Computed values

monoclinic AlIrLiMgO6 (space group No. 5) | r2SCAN | net moment 0.00 μB/atom
ZnO (space group F-43m) | r2SCAN | calculated band gap 1.13 eV; vs observed: band gap 3.27 eV (zinc blende)
tetragonal AuMnSi2 (space group No. 123) | r2SCAN | density 9.15 g/cm³ | energy above competing phases 83 meV/atom | cohesive energy 4.12 eV/atom | states at Fermi level 0.32 per eV per atom
monoclinic Al2MgS4 (space group No. 7) | r2SCANh | calculated band gap 4.97 eV; vs observed: Al2MgS4 (Pnma): band gap 4.33 eV (single crystal, 13 K, optical absorption)